* Ni2Mo3O8 (space group P63mc): r²SCAN+D3 (remark: D3 may have made this false) spin moment of Ni 1.63 μB [observed: ordered moment 1.1 μB (hexagonal, polar honeycomb M2Mo3O8 type, single crystal, for Ni, 2 K, single-crystal neutron diffraction)]